First-principles data

Crystal & Symmetry & System & Theory & Remark & Result & lab value \\
\hline
Cu2ScLaO2Te2 & No. 99 & - & r2SCAN & - & electron effective mass 0.87 m_e & - \\
AgCuMgSnTe4 & I-4 & - & r2SCAN & - & formation energy -0.38 eV/atom & - \\
CsYTeSe & R3m & on the lattice of CsAcTeSe & HSE06 & - & calculated band gap 2.65 eV & - \\
SnCdNaK & No. 216 & - & optB88-vdW & - & volume 27.7 Å³/atom & - \\
Sn3AuBa & No. 107 & - & r2SCAN+rVV10 & - & volume 28.1 Å³/atom & volume = 27.75 Å³/atom (293 K, diffraction) \\
Ag4CuZn & No. 12 & - & r2SCAN+SOC & - & formation energy 0.04 eV/atom & - \\
Cs2PbCl2At2 & I4/mmm & at 1.5 GPa & r2SCAN & - & lowest optical phonon at the zone centre (negative if imaginary) 23.02 cm⁻¹; mean electronic relative permittivity 3.940; long-wavelength refractive index (mean over directions) 1.985 & - \\
GaY3N & No. 221 & - & PBEsol & - & Drude plasma energy (mean over directions) 3.259 eV; resistivity times mean free path, ρλ (mean over directions) 22.36 10⁻¹⁶ Ω m²; Poisson's ratio (Hill average) 0.204; longitudinal speed of sound in a polycrystal 5.828 km/s; transverse speed of sound in a polycrystal 3.553 km/s; elastic Debye temperature 425.7 K & - \\
Na3TeF & No. 221 & - & WC & - & calculated band gap 2.19 eV & - \\
NaKTeBr6 & No. 149 & uniaxial [11-20] strain of +1%, laterally clamped & r2SCAN & without LO-TO splitting & highest zone-center phonon 194 cm-1 & - \\
Ni2Y2Si & No. 71 & keeping the Sc2Ni2Si lattice & PBEsol & - & density of states within about 0.2 eV of the Fermi level 0.618 states/eV per atom; Drude plasma energy (mean over directions) 3.918 eV; resistivity times mean free path, ρλ (mean over directions) 14.45 10⁻¹⁶ Ω m² & - \\
NbTa2Sb & No. 40 & - & HSE06 & - & calculated band gap 0.00 eV & - \\